Computed values

Formula	Symmetry	Case	Theory	Remark	Result	lab value
Ni2VTe3	P6_3/mmc, #194	-	r2SCAN+rVV10	-	largest atomic moment 2.32 μB; magnetisation 0.00 T; size of the spin polarisation at Fermi level 0.00 %; lead of parallel spins over the best other order -4 meV per magnetic atom	-
C49 HfSi2	-	face: (0 1 0), rich: Si	DFT (r2SCAN)	-	surface energy of the lowest termination of (010) at the Si-rich limit 1.74 J/m²	-
YAM (Y4Al2O9)	-	compare: mixture	BEEF-vdW against the same mixture relaxed again	-	energy in BEEF-vdW above the mixture of its competing phases -12 meV per atom	-
ZnBeTe2	I-42d, #122	neutral Zn vacancy defect, zinc chemical potential at its upper limit	DFT (r2SCAN)	-	formation energy 2.7 eV	-
G-phase Hf6Co16Ge7	-	-	r2SCAN+rVV10	-	volume 13 Å³ per atom	-
AcSc11Al12N24	Pm	-	DFT (r2SCAN)	-	formation energy -1.6 eV per atom	-
ilmenite CdSnO3	R-3	-	DFT (r2SCAN)	-	bulk modulus 152 GPa	CdSnO3 (phase not stated): bulk modulus 185 GPa
AgPd2F5	C2/m	-	DFT (r2SCAN)	-	net magnetic moment 0.0 μB per atom	-
Ta3NbV4O20(110)	Pm, #6	-	DFT (r2SCAN)	-	surface energy 0.8 J/m²	-
ordered Hg0.75Cd0.25Te(100)	P-43m, #215	-	DFT (r2SCAN)	on (100), nearest to Hg and Te	barrier to splitting gaseous H2 in r2SCAN 1.563 eV; energy of H2's fragments side by side in r2SCAN 0.97 eV; transition-state energy for splitting H2 in r2SCAN 1.56 eV	-
Cs2UF7(10-2)	P2_1/c, #14	-	r2SCAN+rVV10	-	surface energy 0.2 J/m²	-
Ag2CdSnTeSe3	Cm	-	r2SCAN+rVV10	-	volume 29 Å³ per atom	-
orthorhombic ZnSiN2	Pna2_1, #33	ion: Li, by: interstitial, directions: 1	r2SCAN (on a learned potential's structures, which DFT didn't relax again where its forces were small, with any size correction from that potential's own relaxations)	-	migration barrier for interstitial Li along the easiest path 1.053 eV	-
Y2Co12P7	P-6	-	DFT (r2SCAN)	-	largest atomic moment 1.44 μB; magnetisation 0.43 T; size of the spin polarisation at Fermi level 78 %; lead of parallel spins over the best other order 13 meV per magnetic atom	saturation moment per atom 0.1762 μB (powder, 1.4 K, pulsed-field magnetisation up to 56 T)
Pr3Sn(111)	Pm-3m, #221	-	DFT (r2SCAN)	-	adsorption energy of whole NH3 in r2SCAN -0.76 eV	-
LaFeTeO6	P-31c, #163	-	r2SCAN+U	-	net magnetic moment 0.0 μB per atom	-
CuMg2AlSe4	I-4, #82	neutral Se vacancy defect	DFT (r2SCAN)	-	change of the net moment by a vacancy 0.00 μB	-
HfSb(010)	Cmcm, #63	-	the study of adsorption in HSE06+D4 (starting from r2SCAN's structures)	-	adsorption energy of H by HSE06+D4 -1.30 eV	-
Sm2MgPdO6	P2_1/c, #14	-	the free ion's multiplets	-	free f ion's effective moment at 300 K 1.6 μB	-
NbW7	P4/mmm	(100) surface	the study of adsorption in HSE06 (starting from r2SCAN's structures)	-	adsorption energy of CO by HSE06 -2.471 eV	-
Ba7MnRu16O48	P31m, #157	-	DFT (r2SCAN)	-	bulk modulus 80 GPa	-
B3 BeSe	-	-	hybrid DFT (HSE06)	-	calculated least direct gap 5.43 eV; density 4.28 g/cm³	smallest direct gap 5.5 eV (zincblende, direct gap at zone centre), density 4.315 g/cm³ (sphalerite)
Na2NiSnO4	P2/m, #10	-	r2SCAN+U	-	bulk modulus 116 GPa	-
HfNi3(0001)	R-3m, #166	treated as non-magnetic	r2SCAN+rVV10	-	work function 4.7 eV	-
LiFeP	P4/nmm, #129	-	DFT (r2SCAN)	-	shear modulus 44 GPa; Young's modulus 103 GPa	-
V6MnGa	R-3m	-	DFT (r2SCAN)	-	density 6.87 g/cm³; energy above competing phases 65 meV/atom; cohesive energy 4.40 eV/atom; states at Fermi level 0.81 per eV per atom	-
PaSbO5	C2/c, #15	H interstitial defect	the study of a defect (r2SCAN, against HSE06's band edges, with one trapped carrier's self-interaction removed)	-	defect's formation energy in mid-gap, under the growth that favours it 0.16 eV	-
CuNbO3	C2/m, #12	-	DFT (r2SCAN)	-	density 4.93 g/cm³; energy above competing phases 32 meV/atom; cohesive energy 5.91 eV/atom	-
Li3Zn(CO3)(PO4)	P2_1, #4	-	DFT (r2SCAN)	-	formation energy -2.2 eV per atom	-
RhPdB	Fdd2	(010) surface, sites: 1	RPA, on RPBE's structures	-	adsorption energy of H in the RPA -0.45 eV	-
TiGe	Cmcm	-	r2SCAN+rVV10	-	formation energy -0.7 eV per atom	-
MoGa2(11-20)	P6_222, #180	-	DFT (r2SCAN)	-	work function 4.2 eV	-